DFT results

BaSm2CuO5 in Pnma
functional: r²SCAN+D3
volume: 14 Å³/atom
measured: volume = 14.42 Å³/atom (diffraction)